With r2SCAN+rVV10, we obtain for orthorhombic BaAuC₈ in Pmmm, orthorhombic a net magnetization of 0.0 μB/atom.

Calculations on triclinic BiTaO₄ in P1̄, triclinic with HSE yield a calculated minimum direct band gap of 4.12 eV. Measurements on it find a band gap of 3.06 eV (powder, UV-vis diffuse reflectance).

Calculations on the (511) face of monoclinic Ti₂BN in Cm, monoclinic with r²SCAN yield a surface energy σ of 2.3 J m-2.

With a search for surface states (r2SCAN+rVV10), we obtain for orthorhombic ZnBe₂Se₃ in Imm2, orthorhombic (remark: may differ on a face or cut of like energy) a surface band gap (semilocal DFT) of 2.70 eV.

Calculations on rhombohedral BaSr₂Be₂O₃TeSe in R3, rhombohedral with HSE yield a calculated band-gap energy of 3.2 eV.

Calculations on tetragonal NaAc₅Se₈ in I4̄, tetragonal with r2SCAN+rVV10 yield a density ρ of 7.32 g/cm3, a formation energy with respect to competing phases of -29 meV per atom and a cohesive energy of 5.30 eV/atom.

With r2SCAN+rVV10, we obtain for orthorhombic LaAsTe in Pnma, orthorhombic a net magnetization of 0.0 μB/atom.

With GGA-PBEsol, we obtain for MgAl2Si10O24 in P1 a density ρ of 1.82 g/cm3 and a formation energy with respect to competing phases of 81 meV per atom.

Calculations on the (001) face of monoclinic MnPd₅Cd₂ in C2/m, monoclinic with RPBE (remark: on (001), S next to Cd and Pd, H to Pd) yield a final-state energy EFS for H₂S dissociation (adjacent fragments, RPBE) of -0.28 eV.

With r2SCAN+rVV10, we obtain for orthorhombic BaYAgS₃ in Cmcm, orthorhombic a density ρ of 4.96 g/cm3, a formation energy with respect to competing phases of -8 meV per atom and a cohesive energy of 5.09 eV/atom.

With r2SCANh, we obtain for triclinic Ag₃PdIn₂(SO₄)₆ in P1̄, triclinic (remark: the magnetic order is undecided) a net magnetization of 0.0 μB/atom.

Calculations on monoclinic NaAgScInO₄ in P2₁/m, monoclinic with r²SCAN yield a density ρ of 5.60 g/cm3, a formation energy with respect to competing phases of 27 meV per atom and a cohesive energy of 4.88 eV/atom.

With r2SCAN+rVV10, we obtain for orthorhombic CuAlTe₂ in Pca2₁, orthorhombic a K0 of 32 GPa.

Calculations on monoclinic W₃S₇Br₄ in P2₁/m, monoclinic with HSE06+D3 yield a net magnetization of 0.0 μB/atom.

With r2SCAN+rVV10, we obtain for tetragonal TlTaO₃ in P4mm, tetragonal a volume per atom of 13 Å3/atom.

With r2SCAN, against HSE06's band edges, we obtain for a vanadium dopant on a Sc site in monoclinic CaScGaSiO₆ in P2₁/c, monoclinic a donor ionisation energy (EC − ED) of 3.49 eV, an EA − EV of 4.71 eV and a trap depth of the deepest defect level, relative to the nearest band edge of 2.84 eV.

With r2SCAN+rVV10, we obtain for orthorhombic CdAl₄As₂Se₄ in C222, orthorhombic a volume per atom of 25 Å3/atom.

With r²SCAN, we obtain for the (0001) face of hexagonal Re₄OsN in P6̄m2, hexagonal a work function Φ of 5.8 eV.

Calculations on trigonal KYNb₃Cl₁₃ in P3, trigonal with r2SCAN+rVV10 yield a shear modulus G of 9 GPa and a Young's modulus E of 23 GPa.

With r²SCAN, we obtain for orthorhombic BaCu₃Al₂ in Cmcm, orthorhombic a net magnetization of 0.0 μB/atom.

Calculations on Cu(BF4)F2 in C2/m (double counting: following, kelvin: 600) with r2SCAN+DMFT at 600 K with no U on the anions, paramagnetic yield a paramagnetic DMFT band gap of 0.0 eV.

Calculations on the (312) face of tetragonal Co₂B in I4/mcm, tetragonal with r²SCAN yield a work function Φ of 4.8 eV.

With r²SCAN, we obtain for tetragonal TiTa₂W₅In in P4/nmm, tetragonal a net magnetization of 0.0 μB/atom.

With r2SCAN+rVV10, we obtain for CsNi4Sc16Ge4Te16 in P-6m2 a ΔHf of -1.3 eV/atom.